r²SCAN+U run on Mo9O26 [#13] (remark: the magnetic order is undecided) finished: maximum on-site magnetic moment = 0.20 μ_B, net magnetization = 0.00 T, energetic preference for ferromagnetism over the lowest-lying alternative ordering = 0.0 meV per magnetic atom
DFT-HSE06 run on AgGa5S8 [#111] finished: formation enthalpy = -0.74 eV/atom
DFT-r2SCAN run on Fe2Ir3 [#139] finished: formation enthalpy = -0.12 eV/atom
DFT-r2SCAN run on zircon-type ZrSiO4 finished: calculated density = 4.63 g/cc, decomposition energy (negative if stable) = -41 meV/atom, E_coh = 7.02 eV/atom [lab value: density = 4.7 g/cm³ (zircon, 298 K)]
DFT-r2SCAN run on Ca2Sn3O8(100) surface [#12] finished: ionization potential (IP) = 4.43 eV
r²SCAN+rVV10 run on Bi3SbS6 [#11] finished: modulus of rigidity (G) = 12 GPa, tensile modulus = 31 GPa
DFT-r2SCAN run on MnNi6Al [#123] (remark: not an altermagnet) finished: current spin polarization along the optimal direction = 0.00 %, maximum altermagnetic splitting ΔE_max = 0.00 eV, mean altermagnetic band splitting = 0.000 eV
MS2 run on PtBe4Al [F-43m] finished: formation enthalpy = -0.45 eV/atom
G0W0 from HSE06 run on dithallium tritelluride [#15] finished: minimum direct G0W0 band gap (HSE06 starting point) = 1.29 eV, G0W0 offset of the lowest direct gap above the band gap (HSE06 starting point) = 0.10 eV [lab value: band gap = 0.7 eV (single crystal, conductivity and Hall effect)]
the RPA on the volume (on r²SCAN's orbitals) run on V3O7(OH) [#11] finished: V0 (RPA) = 11.27 A^3/atom
DFT-HSE06 run on Mg2GaSbO6 [#146] finished: calculated energy band gap = 4.46 eV
r²SCAN+rVV10 run on LiAlAs2O7 [C2] finished: formation enthalpy = -2.03 eV/atom
r²SCAN+rVV10 run on NbCoAs [Pnma] finished: formation enthalpy = -0.53 eV/atom
r²SCAN+U run on BiNiO(AsO4) [#2] finished: modulus of rigidity (G) = 41 GPa, tensile modulus = 104 GPa
the RPA on formation and cohesion (on r²SCAN's orbitals) run on SrAu2SnS4 [#23] (remark: from white Sn) finished: formation energy from exact exchange plus RPA correlation (EXX+RPA) = -0.79 eV/atom
AFQMC on cohesion (against r²SCAN) run on SrMg2(PO4)2 [#147] finished: auxiliary-field quantum Monte Carlo correction to the cohesive energy = -0.04 eV/atom
PBE0 run on SrCrN2 [#14] finished: formation enthalpy = -0.69 eV/atom
r²SCAN+DMFT at 600 K with a fixed double counting, paramagnetic run on Ti3Ni4As4 [#215], double counting: fixed, bands: r2scan, kelvin: 600 finished: DMFT instantaneous local magnetic moment = 1.554 μ_B
HSE06 with spin-orbit coupling run on Cu6ZrWS8 [F-43m] finished: spin–orbit lowering of the HSE06 gap Eg = 0.06 eV
DFT-r2SCAN run on ZrFe4Ge2 [Pnnm] finished: modulus of rigidity (G) = 66 GPa, tensile modulus = 172 GPa
DFT-r2SCAN run on indium bismuthide [#129] finished: V/N = 31.6 A^3/atom [lab value: volume = 29.88 Å³/atom (diffraction)]
DFT-r2SCAN run on Al [P6/mmm] finished: net spin moment = 0.00 μB/atom
DFT-r2SCAN run on Cs3Mg2H7 [#139] finished: average E_des (full H2 desorption) = 1.17 eV per molecule, theoretical gravimetric H2 release capacity = 1.55 %
DFT-HSE06 run on gallium monoxide [#44] finished: calculated energy band gap = 2.82 eV
DFT-HSE06 run on rubidium tungstate [#12] finished: calculated energy band gap = 6.17 eV
r²SCAN+DMFT at 600 K with a fixed double counting run on Ti5Sb [C2/m], double counting: fixed, bands: r2scan, kelvin: 600 finished: smaller of the magnetic-ion shares of the valence and conduction band edge states in DMFT, taken as 0 when no gap exists or a wide band sets it = 0.00 %
DFT-r2SCAN run on Pd4TlAs3(100) surface [#44] finished: vacuum work function = 4.66 eV
G0W0 with spin-orbit coupling run on Ag2HgSnSe2S2 [#5] finished: calculated energy band gap = 0.65 eV
DFT-r2SCAN run on PrFe4As12 [#204] finished: V/N = 16.8 A^3/atom
the RPA on the volume (on r²SCAN's orbitals) run on montebrasite (LiAl(PO4)(OH)) finished: V0 (RPA) = 8.95 A^3/atom [lab value: volume = 8.90 Å³/atom (diffraction)]
r²SCAN+rVV10 run on SnI2Cl2 [#15] finished: V/N = 38.1 A^3/atom
PBEsol+DMFT at 600 K with a fixed double counting run on Mn6Fe7 [#166] finished: smaller of the magnetic-ion shares of the valence and conduction band edge states in DMFT, taken as 0 when no gap exists or a wide band sets it = 0.00 %